We ran optB86b-vdW on orthorhombic Ca<sub>10</sub>Ge<sub>16</sub>B<sub>6</sub>O<sub>51</sub> (Pba2, orthorhombic) and found that its cell length a is 15.155 Å, its unit-cell edge length b is 26.436 Å and its length of lattice vector c is 4.739 Å. When NaNO2 (Imm2) is calculated with RPBE, the highest Γ-point phonon frequency including LO-TO splitting is 1298 cm⁻¹. We ran HSE06+D3 on orthorhombic Mn<sub>2</sub>BiO<sub>5</sub> (Pbam, orthorhombic) and found that its calculated direct gap E<sub>g</sub>^dir is 2.91 eV. Experimentally, it has a band gap of 1.2 eV (approximate value). We ran an optimally tuned hybrid with spin-orbit coupling on monoclinic NbS<sub>2</sub>Cl<sub>2</sub> (C2/m, monoclinic) (geometry: r2SCAN-rVV10) and found that its calculated energy gap is 2.59 eV. In experiments on NbS2Cl2 (C2/m), the band gap is 1.89 eV (single crystal, 298 K, indirect, optical absorption). When ferruccite (sodium fluoborate) (Cmcm, orthorhombic) is calculated with LAK, the calculated direct gap E<sub>g</sub>^dir is 9.32 eV. When RTA (RTA) is calculated with BLYP, the calculated energy gap is 3.10 eV. When stibnite Sb2S3 (Pnma) (on the r2SCAN+rVV10 structure) is calculated with G₀W₀@r2SCAN, the calculated energy gap is 1.92 eV. Experiment gives it a band gap of 1.7 eV (0 K). We ran B3LYP on hcp hafnium metal (P6<sub>3</sub>/mmc, hexagonal) and found that its T<sub>Debye</sub> is 265 K. Measurements on it find a Debye temperature of 252 K (compiled low-temperature limit). We ran HSE06 on monoclinic In<sub>2</sub>Na<sub>2</sub>GeS<sub>6</sub> (Cc, monoclinic) and found that its calculated direct gap E<sub>g</sub>^dir is 3.43 eV. Measurements on it find a band gap of 3.17 eV (powder, 298 K, UV-vis diffuse reflectance). When rocksalt magnesium sulphide (Fm-3m, cubic) is calculated with optB88-vdW, the calculated energy gap is 2.81 eV. When AlV4S8 (F-43m) is calculated with B3LYP, the calculated energy gap is 1.65 eV. We ran HSEsol on hcp gadolinium metal (P6<sub>3</sub>/mmc, hexagonal) and found that its spin magnetic moment μ<sub>S</sub> on the gadolinium atom is 7.54 μ_B. Experiment gives it an ordered moment of 6.44 μB (single crystal, for Gd, local 4f moment by spin density integration, below saturation at unstated measurement temperature, excludes conduction electron polarization, polarized neutron diffraction). When hambergite (Be<sub>2</sub>BO<sub>4</sub>H) is calculated with revPBE, the cell length a is 4.489 Å, the unit-cell edge length b is 10.076 Å and the length of lattice vector c is 12.458 Å. Measurements on it find a = 4.434, b = 9.754, c = 12.231 Å (diffraction, on the paper's own axes). When hexagonal terbium diboride (TbB<sub>2</sub>) (P6/mmm, hexagonal) is calculated with vdW-DF2, the average volume per atom is 12.8 A^3/atom. In the lab, it shows a volume of 12.20 Å³/atom (diffraction). We ran HSE06 on tetragonal SnVRh<sub>2</sub> (I4/mmm, tetragonal) and found that its formation enthalpy is -0.79 eV atom⁻¹. When vacancy-ordered double perovskite Rb2TeBr6 (Fm-3m) is calculated with optB88-vdW, the cell length a is 10.758 Å. Measurements on Rb2TeBr6 (Fm-3m) find a = 10.713 Å (X-ray diffraction).